First-principles data

Calculations on the (010) surface of orthorhombic Rb2LiVS4 (Fddd, orthorhombic) (6.5 Å thin film) with HISS yield a computed band gap Eg of 3.2 eV. Calculations on a neutral Sb vacancy (next to 4 Al) in GaAl4As2Sb3 (P1) (40-atom cell, from the pure elements) with DFT (LDA) (remark: doubtful: it includes the strain energy of another functional's geometry) yield a formation enthalpy of 3.7 eV. Calculations on F substituting for O in RbAgO2 (Pmmm) (1 in 16) with r²SCAN+D4 yield an energy of substitution of -1.6 eV. With HSE12s, we obtain for cubic Li3MnPt4Sn4 (P-43m, cubic) (remark: not the ground state) a net magnetization of 0.4 μ_B/atom. Calculations on Pt2GeSn (Pmmn) with DFT (r2SCAN) yield a volume of 19 Å^3/atom. With DFT (LDA), we obtain for Ge substituting for Si in Nb5Si3 (P63/mcm) (1 in 12) (remark: doubtful: the cells may differ in a second way, such as a distortion that only some of them made, so their differences needn't come from the stated change) a density of states within about 0.4 eV of the Fermi energy of 0.656 states/eV per atom. With DFT-PBEsol, we obtain for tetragonal CrNi14Ga (P4/mmm, tetragonal) a density of states within about 0.4 eV of the Fermi energy of 1.483 states/eV per atom, a spin polarization ratio near the Fermi energy of -25.72 % and a largest single-site spin moment (m_max) of 0.707 μB. With hybrid DFT (HSE06), we obtain for X1-gadolinium orthosilicate a computed maximum gap around the Fermi energy of 6.370 eV, a computed gap between the highest occupied and lowest unoccupied levels of 6.370 eV and a largest single-site spin moment (m_max) of 6.943 μB. Experimentally, it has a band gap of 5.95 eV. Calculations on Ni3RhAg2Cu6 (I4mm) with DFT-PBEsol yield a volume of 12 Å^3/atom. With hybrid DFT (HSE06), we obtain for a neutral vacant Sc site (site 2 of 2) in rhombohedral LiSc2NbO6 (R3, rhombohedral) (supercell of 40 atoms) an average outward displacement of the defect's nearest neighbors of 0.196 angstrom and a maximum atomic displacement in the host lattice of 0.747 angstrom. With vdW-DF-C09, we obtain for the (100) surface of tetragonal TiMnO4 (I-4m2, tetragonal) (5.6 Å thin film) a largest single-site spin moment (m_max) of 2.604 μB. With DFT-PBEsol, we obtain for Pb substituting for Al in Rh5Al (Cmmm) (1 in 6) an energy of substitution of 2.4 eV. With DFT-PBEsol, we obtain for rhombohedral SrNiCu2 (R-3m, rhombohedral) (remark: without LO-TO splitting) a highest Γ-point phonon frequency of 258 cm^-1. Calculations on the (101) surface of tetragonal Ta4NbIr5 (P4/mmm, tetragonal) (11.3 Å thin film) with rev-vdW-DF2 yield a computed band gap Eg of 0.0 eV. With DFT-PBEsol, we obtain for a (010) film of WIrRh (≈9-Å-thick layer with the outermost Ir substituted by Ni, indices in the ordered crystal's lattice basis) an average nearest-neighbour interatomic distance of 2.562 angstrom, a distance between the outermost atomic planes of 6.445 angstrom and a distance from a substituted site to the nearest host atom in the film of 2.550 angstrom. Calculations on monoclinic Eu2ZnIn3 (Cm, monoclinic) with DFT (r2SCAN) yield a formation energy per atom of -0.6 eV/atom. With MACE-MPA-0+D3(BJ) (machine-learned potential), we obtain for orthorhombic AlGaGeO5 (Cmc2_1, orthorhombic) a formation energy per atom of -2.3 eV/atom. Calculations on a neutral vacant Ir site (site 1 of 2) in tetragonal MgIr3 (I4/mmm, tetragonal) (supercell of 32 atoms) with HSEsol yield a density of states within about 0.4 eV of the Fermi energy of 0.584 states/eV per atom. Calculations on Bi on the In site in zinc-blende indium monophosphide (1-in-16 replacement) with DFT (r2SCAN) yield an energy of substitution of 2.0 eV. With DFT (r2SCAN), we obtain for Se on the Br site in a sheet of CdMn2Br6 (1-in-24 replacement) an ionisation energy of 6.2 eV. Calculations on a neutral Pt-on-Co antisite in Co2PtCu12Al (C2/m) (32-atom cell) with DFT (r2SCAN) yield a density of states within about 0.4 eV of the Fermi energy of 0.341 states/eV per atom, a spin polarization ratio near the Fermi energy of -11.46 %, a total magnetic moment per cell of 5.818 μB and a largest single-site spin moment (m_max) of 1.917 μB. Calculations on the (001) surface of monoclinic Ba2Si3O8 (dibarium trisilicate) (P2_1/c, monoclinic) (13.9 Å thin film) with DFT (r2SCAN) yield an ionisation energy of 3.6 eV. With PET-MAD-S 1.6 (machine-learned potential), we obtain for Hf on the Sc site (site 1 of 3) in orthorhombic MgSc3Pt2 (Pmc2_1, orthorhombic) (1-in-12 replacement) an energy of substitution of 0.4 eV. Calculations on trigonal MgPb2S2Se (P-3m1, trigonal) with HISS yield an electron effective mass m* of 0.28 m0. Calculations on the (11-20) surface of rhombohedral Sc2Zr3Zn2 (R3m, rhombohedral) (9.5 Å thin film) with hybrid DFT (HSE06) (remark: doubtful: the average over energy may be far from the value at the Fermi level itself, and can even change the other way) yield a density of states within about 0.2 eV of the Fermi energy of 0.673 states/eV per atom. Calculations on monoclinic Sc3Te4 (C2/m, monoclinic) with DFT (r2SCAN) yield a closest atom–atom distance of 2.896 angstrom. Calculations on Bi substituting for Si in TiSi2 (P3212) (1 in 18) with SevenNet-l3i5 (machine-learned potential) yield an energy of substitution of 2.1 eV. With DFT (r2SCAN), we obtain for Cd on the Cr site in cubic Laves phase TaCr2 (1-in-16 replacement) an energy of substitution of 2.0 eV. With DFT (r2SCAN), we obtain for hexagonal TaNbN2 (P-62m, hexagonal) a density of states within about 0.4 eV of the Fermi energy of 0.069 states/eV per atom. Calculations on Al on the Ga site in hexagonal Hf2Mn3Ga (P6_3/mmc, hexagonal) (1-in-6 replacement) with DFT (r2SCAN) yield an energy of substitution of 0.0 eV. Calculations on the (010) surface of AgCu5 (Cmmm) (16.4 Å film) with HISS (remark: doubtful) yield a density of states within about 0.2 eV of the Fermi energy of 0.304 states/eV per atom. With DFT-PBEsol, we obtain for the (100) surface of tetragonal Cs2AsF5 (I4mm, tetragonal) (13.2 Å thin film) a specific surface energy of 0.2 J m-2.